Task: estimate the r2SCAN+rVV10 result for the Mo-Ni compound Mo<sub>3</sub>Ni in Cmmm.
Answer: electronic density of states near the Fermi level (within about 0.2 eV) 0.775 states/eV per atom, mean Fermi velocity ⟨v<sub>F</sub>⟩ 4.719 10⁵ m/s, direction-averaged ω<sub>p</sub> 6.755 eV and (ρλ)_avg over directions 6.743 10⁻¹⁶ Ω m²

Task: estimate the GGA-PBEsol result for Mo2W3C5 in Amm2 (on the lattice of Ta2W3C5).
Answer: electronic density of states near the Fermi level (within about 0.2 eV) 0.189 states/eV per atom

Task: estimate the HSE06+D3(BJ) result for 1T-TiSe2 in P-3m1.
Answer: volume 20.2 Å³ per atom
Experimentally, it has a volume of 21.60 Å³/atom (diffraction).

Q: What does HSE06 give for Hf<sub>3</sub>CO<sub>2</sub> in I4/mmm (at the lattice parameters of Hf<sub>3</sub>CN<sub>2</sub>)?
A: The computed E<sub>g</sub> is 0.00 eV.

Q: What does GW (G₀W₀@r2SCAN) give for CaBr3 in P-1?
A: The computed E<sub>g</sub> (direct) is 4.252 eV.

Task: estimate the PET-MAD-S 1.6 (machine-learned potential) result for CsAg3Se2 in P-3m1 (remark: doubtful: it relaxed to a cell whose proportions differ from the given one's by over 8%).
Answer: B<sub>0</sub> 12 GPa

Q: What does GGA-PBEsol give for the gallium aluminum phosphide Ga<sub>2</sub>AlP<sub>3</sub> in C222?
A: The min. optical phonon freq. at Γ (imag. as negative) is 94.95 cm⁻¹, the average κ<sub>L</sub> at room temperature is 41.55 W m-1 K-1 and the isotropic average of the lattice thermal conductivity tensor at room temperature in the absence of isotopic disorder is 42.39 W m-1 K-1.

Q: What does r²SCAN give for hexagonal Mn<sub>3</sub>Ge in P6<sub>3</sub>/mmc (biaxially strained by +1.2% in the (11-20) plane)?
A: The length of lattice vector a is 5.496 Å, the cell length c is 4.436 Å, the density is 6.848 g cm⁻³, the mean distance to the closest neighbouring atom is 2.702 Å, the shortest center-to-vertex distance in the Ge coordination polyhedron is 2.709 Å and the maximum first-shell bond length around germanium is 2.754 Å.
Experiment gives unstrained Mn3Ge (D0_19, P63/mmc) a = 5.347 Å (composition Mn3.4Ge).

Q: What does r²SCAN give for the Ta-Au-Pt-Ni compound TaAuPtNi in I-4m2?
A: The bulk resistivity × MFP, basal plane is 12.22 10⁻¹⁶ Ω m² and the out-of-plane (c-axis) ρλ product is 29.91 10⁻¹⁶ Ω m².

Task: estimate the r²SCAN result for Na2ZnGeCl6 in R3.
Answer: electron effective mass m* 0.85 m_e

Q: What does SevenNet-0 (machine-learned potential) give for Al<sub>3</sub>Ga<sub>2</sub>PN<sub>4</sub> in R3m?
A: The formation enthalpy is -0.75 eV atom⁻¹.

Q: What does PBEsol+D3 give for Ba3Sb2O8 in R-3m (-2.4% biaxial strain in the (0001) plane)?
A: The strain-induced change in total energy is 7.456 meV atom⁻¹ and the average in-plane normal stress (+ tensile, − compressive) is -3.071 GPa.

Q: What does r²SCAN give for the lanthanum lutetium sulfide LaLu<sub>3</sub>S<sub>8</sub> in P1?
A: The min. optical phonon freq. at Γ (imag. as negative) is 61.49 cm⁻¹, the average high-frequency dielectric constant is 6.396 and the mean long-wavelength refractive index is 2.529.

Q: What does LDA give for CdAgGaSe2S in P1 (remark: doubtful: it includes the strain energy of another functional's geometry)?
A: The formation enthalpy is -0.46 eV atom⁻¹.

Q: What does r²SCAN give for the La-Rh-Ga compound LaRhGa<sub>6</sub> in P4/mmm?
A: The density is 7.326 g cm⁻³, the mean distance to the closest neighbouring atom is 2.603 Å, the length of lattice vector a is 4.310 Å, the cell length c is 8.056 Å and the mean bond length between the Rh site and its 8 nearest neighbours is 2.538 Å.

Q: What does LDA give for the barium lanthanum nickel arsenide BaLaNi<sub>2</sub>As<sub>2</sub> in P-3m1?
A: The volume is 21.0 Å³ per atom.

Q: What does GGA-PBEsol give for Al<sub>3</sub>Ga<sub>2</sub>P<sub>3</sub>As<sub>2</sub> in R3m (under biaxial strain of +1% in the (0001) plane, other dimensions fixed) (remark: doubtful)?
A: The static k value is 12.3.

Q: What does r²SCAN give for K3PSe3S in Cm?
A: The min. optical phonon freq. at Γ (imag. as negative) is 46.48 cm⁻¹, the average high-frequency dielectric constant is 3.632 and the mean long-wavelength refractive index is 1.906.

Task: estimate the SevenNet-0 (machine-learned potential) result for Zn<sub>2</sub>Cd<sub>2</sub>Mg<sub>2</sub>Se<sub>5</sub>S in C2.
Answer: formation enthalpy -0.87 eV atom⁻¹

Q: What does HSE06 give for Na<sub>2</sub>KPO<sub>3</sub>S in Cm (under biaxial strain of -1.5% in the (001) plane, other dimensions fixed)?
A: The computed E<sub>g</sub> (direct) is 5.849 eV.

Q: What does HSE06 give for the tin zirconium chloride SnZrCl<sub>6</sub> in R-3?
A: The computed E<sub>g</sub> is 3.23 eV.

Q: What does r²SCAN give for In7AsSb6 in R3m?
A: The volume is 34.3 Å³ per atom.

Q: What does r²SCAN give for the hafnium zirconium carbide Hf<sub>2</sub>ZrC<sub>2</sub> in R-3m?
A: The volume is 15.2 Å³ per atom.

Task: estimate the r²SCAN result for MoNb<sub>3</sub>CN<sub>2</sub> in Imm2.
Answer: volume 11.8 Å³ per atom